Calculated properties

We ran DFT-PBE on neutral antisite Al on the Te sublattice in AlInTe<sub>2</sub> (R-3m) (supercell of 28 atoms) and found that its mean radial displacement of the defect's first coordination shell (positive outward) is 0.078 Å and its maximum host-atom displacement is 0.432 Å. When an ultrathin sheet of CdCl2-type nickel diiodide (layer number N = 1) is calculated with DFT (LDA) (remark: not the ground state), the magnetization M is 0.67 μ_B/atom. We ran HSEsol on the 2H-silver cobaltite(11-20) surface (7.2-Å-thick slab) and found that its E<sub>vac</sub> − E<sub>VBM</sub> is 5.95 eV. When Y<sub>2</sub>LaH<sub>6</sub>F<sub>3</sub> (R-3m) is calculated with revPBE (remark: doubtful: it includes the strain energy of another functional's geometry), the LaH<sub>2</sub>F–YH<sub>2</sub>F mixing energy (P6/mmm endmembers as reference) is 6.117 meV/atom. When a neutral In vacancy defect (next to 1 In and 3 S) in In<sub>2</sub>SeS (P-6m2) (32-atom supercell, elemental reference states) is calculated with SevenNet-0+D3(BJ) (machine-learned potential), the energy of formation is 2.61 eV. We ran DFT (LDA) on AlB<sub>3</sub>P<sub>4</sub> (P-43m) and found that its birefringence (n<sub>e</sub> − n<sub>o</sub>) is 0.000. We ran DFT-PBEsol on GaAlP2 (R3m) and found that its cell parameter a is 3.857 Å and its c-axis length is 18.90 Å. We ran DFT-r2SCAN on WV<sub>3</sub>Ti<sub>6</sub>Si<sub>6</sub> (P312) and found that its volume is 14.5 Å^3/atom. When Y substituting for Ce in Ce2ZrS6 (P-3m1) (1 in 8) is calculated with DFT-r2SCAN, the energy of substitution is 0.70 eV. Experiment gives RhGe (Pnma) a volume of 15.01 Å³/atom (diffraction). We ran DFT-PBEsol on B20 rhodium monogermanide (P2<sub>1</sub>3) and found that its volume is 14.4 Å^3/atom. When the rutile germanium oxide(001) surface (P4<sub>2</sub>/mnm) (7.2-Å-thick slab) is calculated with HSE06@PBE, the E<sub>vac</sub> − E<sub>VBM</sub> is 8.42 eV. We ran DFT-PBEsol on neutral C at an interstitial site in gray antimony (Sb) (supercell of 32 atoms) and found that its maximum host-atom displacement is 0.746 Å.